Calculated properties

We ran HISS on AuNiAgIn (space group F222) and found that its volume is 16.3 Å³ per atom.
When Sc₂MnAgC (space group P4/mmm) (ε_[001] = +0.5%, uniaxial) is calculated with r2SCAN, the volume is 16.3 Å³ per atom.
When Rh₃Pd (space group I4/mmm) is calculated with CHGNet 0.3.0 (machine-learned potential), the volume is 14.5 Å³ per atom.
We ran r2SCAN+SOC on Li6AsBi (space group P-6m2) and found that its volume is 18.6 Å³ per atom.
When SrSnSe₂ (space group P4/mmm) is calculated with PBEsol, the volume is 28.1 Å³ per atom.
We ran PBEsol on MgTaIr₂ (space group Fm-3m) and found that its volume is 15.3 Å³ per atom.
When HfPt₂Se₅Te (space group P3m1) (under biaxial strain of -2.4% in the (0001) plane) is calculated with vdW-DF3-opt2, the volume is 22.9 Å³ per atom.
When unstrained TiN (Fm-3m) is measured, the volume is 9.49 Å³/atom (diffraction). We ran LAK on rock-salt TiN (space group Fm-3m) (-1.2% biaxial strain in the (111) plane) and found that its volume is 9.6 Å³ per atom.
When Pt₂Cu₅Ni (space group I4/mmm) (under biaxial strain of +1% in the (100) plane) is calculated with HSE06, the volume is 12.8 Å³ per atom.
We ran r2SCAN on Ca2Cd2AsS2Cl (space group Imm2) and found that its volume is 24.1 Å³ per atom.
When RbK2NaI4 (space group P2/m) is calculated with rSCAN, the volume is 43.6 Å³ per atom.
We ran r2SCAN on Hg4CdSeTe4 (space group R3m) and found that its volume is 34.3 Å³ per atom.
When NbPt₂Al (space group P4/mmm) is calculated with HSE06, the volume is 15.1 Å³ per atom.
When CaMgC₄ (space group Cmmm) is calculated with r2SCAN, the volume is 15.1 Å³ per atom.
When Sc4PAsBi2 (space group P2/m) is calculated with r2SCAN+SOC, the volume is 23.0 Å³ per atom.
In experiments on unstrained Ti (P63/mmc), the volume is 17.66 Å³/atom (diffraction). When hexagonal close-packed titanium (under biaxial strain of +0.5% in the (10-10) plane) is calculated with PET-OMAD-S (machine-learned potential), the volume is 16.8 Å³ per atom.
We ran LDA on Rb2TlI3 (space group Immm) (-0.75% biaxial strain in the (001) plane) and found that its volume is 42.2 Å³ per atom.
When ordered Mg₀.₂₅Cd₀.₂₅Zn₀.₅S₀.₇₅Se₀.₂₅ (space group Cm) is calculated with PBEsol, the volume is 22.1 Å³ per atom.
When Cs₃TaSe₂Po₂ (space group Fmm2) is calculated with mBEEF, the volume is 49.0 Å³ per atom.
We ran SevenNet-l3i5 (machine-learned potential) on Ti4NbV3Si4 (space group I-42m) and found that its volume is 15.1 Å³ per atom.
When Ba2Sr3Pd (space group C2/m) is calculated with PET-OMAD-S (machine-learned potential), the volume is 47.4 Å³ per atom.
When ordered BeSn₀.₅Ge₀.₅As₂ (space group I-4) (under biaxial strain of +2% in the (001) plane) is calculated with PBEsol, the volume is 21.2 Å³ per atom.
When Mg2Os2P (space group P4/mbm) is calculated with TM, the volume is 15.9 Å³ per atom.
When YPt₂NiB (space group P4/mmm) is calculated with HISS, the volume is 14.8 Å³ per atom.
When CsCl-type rhodium aluminide (under biaxial strain of -1% in the (110) plane) is calculated with PBEsol, the volume is 13.0 Å³ per atom.
We ran PET-MAD-S 1.6+D3(BJ) (machine-learned potential) on GaAlPAs (space group R3m) and found that its volume is 21.3 Å³ per atom.
When PbSi₅ (space group Imm2) is calculated with SCAN+rVV10, the volume is 22.4 Å³ per atom.
When HgGaAsS (space group R3m) is calculated with PET-MAD-S 1.6 (machine-learned potential), the volume is 24.3 Å³ per atom.
Measurements on CdSe (P63mc) find a volume of 28.05 Å³/atom (diffraction). When cadmium(II) selenide (space group C2/m) is calculated with PBEsol, the volume is 22.3 Å³ per atom.
When SrAg₄In (space group F-43m) is calculated with r2SCAN-L, the volume is 21.9 Å³ per atom.
When AgGa3As2Se2 (space group P-4m2) is calculated with optB88-vdW, the volume is 25.2 Å³ per atom.
We ran EAM (force field) on Mo₅W (space group Cmmm) and found that its volume is 15.7 Å³ per atom.